First-principles data

| compound | space group | case | observed | theory | remark | result |
|---|---|---|---|---|---|---|
| Cu2PS4 | I-42m | - | - | DFT (LDA) | doubtful: it includes the strain energy of another functional's geometry | energy of formation -0.34 eV/atom |
| Al4In4P5Sb3 | Pm | neutral Al-site vacancy (site 1 of 4), 64-atom cell | - | DFT-r2SCAN | - | mean outward shift of the defect site's first shell of neighbours -0.145 Å; largest shift of a host atom 0.599 Å |
| Te2As2Se | R-3m | 2D form, 1 layer | - | HSE06+D3 | - | ionization energy 5.11 eV |
| Ag3Co5 | Imm2 | - | - | EAM (force field) | - | volume 13.6 Å³/atom |
| Ir5Pt | Cmmm | (010) surface, 17.3 Å film | - | r²SCAN+SOC | - | work function 5.66 eV |
| Al2AuZr | - | film with its surfaces parallel to the (001) planes, about 13 Å thick (on the ordered crystal's own axes), with Sn for the outermost Al | - | DFT-HSE06 | - | computed band gap 0.00 eV |
| PdHfTe4 | P-3m1 | Cl atom occupying a Te lattice site (next to 3 Pd), 1 in 16 | - | DFT-HSE06 | - | density of states within about 0.4 eV of the Fermi level 0.257 states/eV per atom |
| Ni2Si | P-62m | - | - | r²SCAN+rVV10 | - | density of states within about 0.4 eV of the Fermi level 0.418 states/eV per atom |
| Sc2Cd3MgLi2Te8 | C2 | - | - | DFT (LDA) | doubtful | hole mass (harmonic mean over directions) 0.823 m_e |
| ZrNbMn4 | F-43m | neutral Mn-on-Zr antisite, 24-atom cell | - | DFT-r2SCAN | - | mean outward shift of the defect site's first shell of neighbours -0.062 Å; largest shift of a host atom 0.078 Å |
| A15 V3Si | Pm-3n | - | formation enthalpy -186 kJ/mol | r²SCAN+SOC | - | energy of formation -0.51 eV/atom |
| NiSc3C4 (100) surface | Immm | 6.8 Å film | - | DFT-HSE06 | doubtful: it includes the strain energy of another functional's geometry | surface energy 2.14 J/m2 |